Within SevenNet-l3i5 (machine-learned potential), rhombohedral Li<sub>2</sub>TaNbO<sub>6</sub> (space group No. 148) (-0.8% biaxial strain in the (0001) plane) is found to have an elastic strain energy of 1.004 meV/atom and a half-trace of the in-plane stress tensor (compression negative) of -1.830 GPa.

rhombohedral ZnGeTi<sub>2</sub>O<sub>6</sub> (space group No. 146) was studied in DFT-PBE, where its G<sub>VRH</sub> equals 31.43 GPa, its Young's modulus (Voigt–Reuss–Hill average) equals 87.38 GPa, its C<sub>11</sub> equals 235.8 GPa, its C<sub>12</sub> equals 145.4 GPa and its C<sub>13</sub> equals 91.28 GPa.

rhombohedral Mg<sub>2</sub>Zn<sub>3</sub>S<sub>3</sub>Se<sub>2</sub> (space group No. 160) was studied in B3LYP, where its theoretical minimum direct energy gap equals 3.385 eV.

orthorhombic Li<sub>2</sub>BiSbTe<sub>4</sub> (space group No. 51) was studied in DFT-r2SCAN, where its theoretical band-gap energy equals 0.00 eV.

orthorhombic ordered Sn<sub>0.75</sub>Si<sub>0.25</sub>O<sub>2</sub> (space group No. 71) was studied in revPBE, where its hole effective mass m<sub>h</sub>* harmonically averaged over directions equals 1.548 m₀, its G<sub>VRH</sub> equals 75.28 GPa, its Young's modulus (Voigt–Reuss–Hill average) equals 195.7 GPa, its ν<sub>H</sub> equals 0.300 and its polycrystalline P-wave velocity equals 6.641 km s⁻¹.

Within DFT-PBEsol, hexagonal TiP (space group No. 194) is found to have a volume per atom of 15.3 Å^3/atom.

Within PET-MAD-S 1.6 (machine-learned potential), Y2CuGa8 (space group P4/mmm) (+1% uniaxial strain along [100]) is found to have a volume per atom of 18.5 Å^3/atom.

Zn4S2SeTe (space group P1) (P1 order with 58% unlike pairs) was studied in DFT-PBE, where its ΔH<sub>f</sub> equals -0.65 eV/atom.

Within DFT-PBE, rhombohedral NaLiBi<sub>2</sub>F<sub>12</sub> (space group No. 166) is found to have a volume per atom of 18.8 Å^3/atom.

A sheet of BN (+2% biaxial strain in its plane) was studied in DFT-HSE06, where its theoretical minimum direct energy gap equals 5.936 eV.

Within DFT-r2SCAN, trigonal ordered MoS<sub>1.5</sub>Se<sub>0.5</sub> (space group No. 156) (+2.4% shear strain between [11-20] and [0001]) (remark: doubtful) is found to have an electron effective mass of 0.56 m₀.

A free-standing 2D crystal of CaCdCl<sub>4</sub> (+3% uniaxial strain in its plane, at right angles to a shortest lattice vector, other dimensions held) was studied in DFT-r2SCAN, where its E<sub>vac</sub> − E<sub>VBM</sub> equals 8.41 eV.

Within DFT-PBE, hexagonal TlNbSn<sub>2</sub> (space group No. 186) (on the lattice of TlNbGe2) is found to have a density of states within about 0.2 eV of the Fermi energy of 0.816 states/eV per atom.

Within DFT-PBE, monoclinic CeYCo<sub>4</sub>Si<sub>4</sub> (space group No. 12) (-2% biaxial strain in the (001) plane) is found to have an elastic strain energy of 11.12 meV/atom and a half-trace of the in-plane stress tensor (compression negative) of -6.103 GPa.

Within DFT-PBEsol, cubic Ni<sub>4</sub>TiGeO<sub>8</sub> (space group No. 216) (remark: not the ground state) is found to have a volume per atom of 10.0 Å^3/atom.

Within PBE0, monoclinic DyTaO<sub>4</sub> (space group No. 13) is found to have a maximum spin magnetic moment on a single atom of 4.910 Bohr magnetons.

Within PET-MAD-S 1.6 (machine-learned potential), In2Ga3N5 (space group R3m) is found to have a lowest zone-center optical phonon frequency (negative if imaginary) of 59.98 cm^-1.

Within DFT (LDA), HfTi2TaSi4 (space group Pmmm) is found to have a density of states within about 0.2 eV of the Fermi energy of 0.598 states/eV per atom.

WMoS4 (space group Cm) (-3.6% biaxial strain in the (100) plane) was studied in GLLB-SC, where its theoretical band-gap energy equals 1.70 eV. Experimentally, unstrained WMoS4 (alloy, P63/mmc) has a band gap of 1.4 eV (photoluminescence at ambient conditions).

rhombohedral TiHfCO (space group No. 160) (on the lattice of TiHfCN) was studied in DFT-PBEsol, where its density of states within about 0.2 eV of the Fermi energy equals 0.341 states/eV per atom, its average Fermi velocity equals 5.637 10⁵ m/s, its direction-averaged Drude plasma frequency equals 5.700 eV, its ħω_p,ab equals 6.453 eV, its ħω_p,c equals 3.765 eV and its product of resistivity and electron mean free path, averaged over directions equals 10.30 10⁻¹⁶ Ω m².

wurtzite LiCl was studied in DFT-PBEsol, where its theoretical minimum direct energy gap equals 5.842 eV. Experimentally, LiCl (rock-salt, Fm-3m) has a band gap of 9.5 eV (approximate).

A sheet of WMoSe4 (+2% biaxial strain in its plane) was studied in GFN1-xTB (tight binding), where its lowest zone-center optical phonon frequency (negative if imaginary) equals 84.95 cm^-1.

wurtzite ZnO (space group P63mc) (+0.8% uniaxial strain along [1-100]) was studied in MACE-MPA-0 (machine-learned potential), where its lowest zone-center optical phonon frequency (negative if imaginary) equals 92.80 cm^-1.

orthorhombic PtCu (space group No. 38) was studied in MEAM (force field), where its volume per atom equals 14.4 Å^3/atom.

Within DFT-PBE, trigonal Cs<sub>2</sub>PtC<sub>2</sub> (space group No. 164) (-2.25% biaxial strain in the (10-10) plane, other dimensions held) is found to have a theoretical band-gap energy of 1.00 eV.

Within DFT-PBE, rhombohedral Ga<sub>3</sub>ScO<sub>6</sub> (space group No. 155) is found to have a ΔH<sub>f</sub> of -2.19 eV/atom.

Within PET-MAD-S 1.6 (machine-learned potential), orthorhombic WP (at 3 GPa) is found to have a volume per atom of 14.3 Å^3/atom. In experiments on WP (Pnma) at ambient pressure, the volume is 14.39 Å³/atom (diffraction).

Within DFT-PBE, Ti3Hf2C2N3 (space group R3m) (-2.4% biaxial strain in the (0001) plane) is found to have a density of states within about 0.2 eV of the Fermi energy of 0.276 states/eV per atom, an elastic strain energy of 22.68 meV/atom and a half-trace of the in-plane stress tensor (compression negative) of -14.27 GPa.

Within DFT-PBEsol, trigonal Ga<sub>3</sub>Sc<sub>2</sub>AlPN<sub>5</sub> (space group No. 143) is found to have a volume per atom of 13.3 Å^3/atom.

trigonal Sn<sub>3</sub>SSe<sub>2</sub> (space group No. 164) (at 3 GPa) was studied in DFT-PBEsol, where its cell parameter a equals 4.091 angstrom, its c equals 9.995 angstrom, its mass density equals 6.261 g/cm^3 and its mean nearest-neighbor separation equals 2.876 angstrom.

tetragonal PbMgSSe (space group No. 123) was studied in PET-OMat-S (machine-learned potential), where its ΔH<sub>f</sub> equals -0.79 eV/atom.

Within GW (G0W0@LDA), berndtite (SnS<sub>2</sub>) (space group No. 164) (+1.6% biaxial strain in the (0001) plane, other dimensions held) is found to have a theoretical band-gap energy of 2.02 eV. Experiment gives unstrained SnS2 (CdI2 type, P-3m1) a band gap of 2.22 eV (single crystal, 300 K, indirect, allowed transitions, optical absorption).